Within DFT-LDA, zinc-blende AlAs (F-43m) (remark: doubtful: it includes the strain energy of another functional's geometry) is found to have an energy relative to the Pa-3 structure of -125.1 meV/atom.
Within GGA-PBE, HgSnNAs (P3m1, #156) (remark: doubtful) is found to have an elastic constant C44 of 11.49 GPa, a Poisson's ratio (Hill average) of 0.328, a longitudinal speed of sound in a polycrystal of 3.413 km/s, a transverse speed of sound in a polycrystal of 1.728 km/s and an elastic Debye temperature of 201.6 K.
Within GGA-PBE, Ca2PbP2 (P-4m2, #115) (remark: without LO-TO splitting) is found to have a highest zone-center phonon of 227 cm-1.
CsRbNaScF6 (P42/mmc) was studied in PBE0, where its calculated band gap equals 10.2 eV.
cubic Si3N4 was studied in r2SCAN+D4 (remark: doubtful: it includes the strain energy of another functional's geometry), where its energy relative to the I-43d structure equals 53.19 meV/atom.
ordered W0.5Mo0.5S1.25Se0.75 (Pm, #6) (under uniaxial strain of -1.2% in the [100] direction) was studied in GFN1-xTB (tight binding), where its electron effective mass equals 1.05 m_e.
Within GGA-PBEsol, InGaO3 (Cm, #8) (+1.6% uniaxial deformation along [001], cell otherwise fixed) is found to have an energy relative to the unstrained cell of 2.510 meV/atom and a uniaxial stress, positive in tension of 4.094 GPa.
Within GGA-PBE, ordered Ga0.75Al0.25N (Pm, #6) ((001) plane strained biaxially by -1%) is found to have a hole mass (harmonic mean over directions) of 0.542 m_e, an energy relative to the unstrained cell of 2.792 meV/atom and a mean in-plane stress, positive in tension of -3.812 GPa.
Within GGA-PBEsol, SrIn2TiO6 (R32, #155) (with the lattice vectors of SrLa2TiO6) is found to have a calculated smallest direct gap of 1.052 eV.
Within r²SCAN, PdCu3InBi (P-6m2) (at 2 GPa) (remark: doubtful) is found to have a density of states within about 0.2 eV of the Fermi level of 0.314 states/eV per atom.
Cd4SiS6 (Cc, #9) (shear strain of +3% between the [010] and [001] directions) was studied in HSE06@PBE, where its calculated band gap equals 2.5 eV. In experiments on unstrained Cd4SiS6 (monoclinic, Cc), the band gap is 2.75 eV.
A sheet of CoIrCl6 (+1.5% biaxial strain in its plane) was studied in TPSS, where its calculated smallest direct gap equals 1.081 eV.
AgCuO (Cmme) was studied in GGA-PBEsol (remark: doubtful: the gap is so narrow that the bands may be inverted), where its hole mass (harmonic mean over directions) equals 0.224 m_e.
Within SCAN, Ta5WN3 (Cm, #8) (remark: doubtful: it includes the strain energy of another functional's geometry) is found to have a formation energy of -0.8 eV/atom.
Cu2O (Pn-3m, #224) (under uniaxial strain of -1.5% in the [111] direction) was studied in HSE, where its calculated smallest direct gap equals 2.060 eV. In the lab, unstrained Cu2O (Pn-3m) shows a band gap of 2.1 eV (298 K).
Within GGA-PBEsol, In2GaAl3N6 (Cm, #8) (under uniaxial strain of +1.6% in the [010] direction) is found to have a calculated smallest direct gap of 1.403 eV.
Within GGA-PBE, MnSn2 (I4/mcm, #140) (under uniaxial strain of -0.5% in the [100] direction) is found to have a volume of 20 Å³/atom. Experiment gives unstrained MnSn2 (I4/mcm) a volume of 19.94 Å³/atom (157 K, diffraction).
RbAu4In2 (I4/mcm, #140) (under uniaxial strain of +0.8% in the [001] direction) was studied in PET-MAD-S 1.6 (machine-learned potential), where its volume equals 24 Å³/atom. Experiment gives unstrained RbAu4In2 (I4/mcm) a volume of 23.06 Å³/atom (293 K, diffraction).
LaYbAl2O6 (P-3m1) (at 10 GPa) was studied in CHGNet 0.3.0+D3(BJ) (machine-learned potential), where its volume equals 12 Å³/atom.
Y4AlGaN6 (Cm) was studied in SevenNet-l3i5 (machine-learned potential), where its lowest optical phonon at the zone centre (negative if imaginary) equals 85.22 cm⁻¹.
Within DFT-LDA, Ti6GaBSb (P-6, #174) (16 GPa) is found to have a volume of 14 Å³/atom.
Within CHGNet 0.3.0 (machine-learned potential), HfTaSi (Amm2, #38) (under uniaxial strain of -1.5% in the [010] direction) is found to have a volume of 17 Å³/atom.
ordered AgSbS1.5Te1.5 (Cm, #8) was studied in GGA-PBEsol, where its density equals 5.673 g/cm³, its mean distance to the nearest neighbour equals 2.549 Å, its lattice constant a equals 12.30 Å, its lattice constant b equals 7.814 Å, its lattice constant c equals 6.642 Å and its β of the conventional cell equals 120.7 °.
MgZn2O3 (P-3m1) (at 9 GPa) was studied in GGA-PBE, where its static dielectric constant equals 17.